Calculated properties

crystal; symmetry; system; experiment; theory; remark; result
ThMn2Si2; I4/mmm; (001) surface; -; DFT (r2SCAN); -; adsorption energy of whole H2 in r2SCAN -0.09 eV
CdZnS₂; P-4m2, no. 115; -; -; DFT (r2SCAN); -; formation energy -0.9 eV/atom
Sc₄Ge₂C; I4/mmm, no. 139; -; -; DFT (PBEsol); -; net magnetic moment 0.0 μB/atom
Ti₅TaN₆; C2/m, no. 12; -; -; DFT (r2SCAN); -; "shear modulus 190 GPa; Young's modulus 471 GPa"
Ba₄TeSCl₄; Pmn2₁, no. 31; non-spin-polarized; -; DFT (r2SCAN); -; "density 4.10 g/cm³; cohesive energy 4.44 eV/atom"
AgCo7Ge8Te8; P1; -; -; DFT (r2SCAN); -; "shear modulus 58 GPa; Young's modulus 145 GPa"
CsAsSe2; P21/c; -; volume 33.99 Å³/atom (292 K, diffraction); DFT (r2SCAN); -; volume 35 Å³/atom
BaYCuS3; Cmcm; -; -; DFT (r2SCAN); -; volume 23 Å³/atom
HoPtGa; Pnma, no. 62; -; -; DFT (r2SCAN); 4f moments left out; net magnetic moment 0.0 μB/atom
Ti₄WIr₃; P4/mmm, no. 123; -; -; DFT (r2SCAN); -; "density 13.08 g/cm³; energy above competing phases 74 meV/atom; cohesive energy 6.73 eV/atom; states at Fermi level 0.79 per eV per atom"
HgCd2Te3; Cc; -; -; G₀W₀@r²SCAN (with r²SCAN's spin-orbit coupling added); -; "computed least direct gap by G0W0 with spin-orbit coupling 0.78 eV; computed excess of the least direct gap over the band gap by G0W0 with spin-orbit coupling 0.00 eV"
MgZn2Te3; Cc; interstitial Cl; -; the study of a defect (r²SCAN+rVV10, against HSE06's band edges); -; "defect's formation energy in mid-gap, under the growth that favours it 1.84 eV; interstitial's formation energy in mid-gap, from its element -0.52 eV"
Nd₈MnCr₇O₂₄; P-1, no. 2; -; -; r²SCAN+U; -; bulk modulus 190 GPa
alpha-LiAlO₂; R-3m, no. 166; -; -; hybrid DFT (HSE06); -; computed band gap 8.4 eV
BaCaBi; I4/mmm, no. 139; -; -; r²SCAN+rVV10; -; volume 39 Å³/atom
Mn₂RhTe₆; P-31m, no. 162; -; -; DFT (r2SCAN); -; volume 27 Å³/atom